{"compound": "PbCdSSe", "space_group": "R3m", "method": "revTPSS", "cell volume per atom [Å^3/atom]": 24.4}
{"compound": "α-cesium tin iodide", "space_group": "Pm-3m", "system": "-1.6% strain applied along the [001] axis", "method": "PBE", "cell volume per atom [Å^3/atom]": 50.1, "lab value": "unstrained CsSnI3 (Pnma): volume = 43.59 Å³/atom (300 K, diffraction)"}
{"compound": "InGaNSb", "space_group": "R3m", "system": "(10-10) biaxial strain, ε = +1.6%", "method": "PBE", "cell volume per atom [Å^3/atom]": 22.8}
{"compound": "Mg3Hg5S7Se", "space_group": "P3m1", "method": "MACE-MPA-0 (machine-learned potential)", "cell volume per atom [Å^3/atom]": 26.0}
{"compound": "MnPtNi", "space_group": "P3m1", "method": "MACE-MPA-0 (machine-learned potential)", "remark": "not the ground state", "cell volume per atom [Å^3/atom]": 13.8}
{"compound": "Au2TaNbS6", "space_group": "Pmc21", "method": "PBE", "cell volume per atom [Å^3/atom]": 22.2}
{"compound": "YAlGa₂N₄", "space_group": "Cm", "method": "PBE", "cell volume per atom [Å^3/atom]": 10.8}
{"compound": "In₅AlN₆", "space_group": "P-4m2", "system": "(001) biaxial strain, ε = +0.75%", "method": "PET-OMAD-S (machine-learned potential)", "cell volume per atom [Å^3/atom]": 14.6}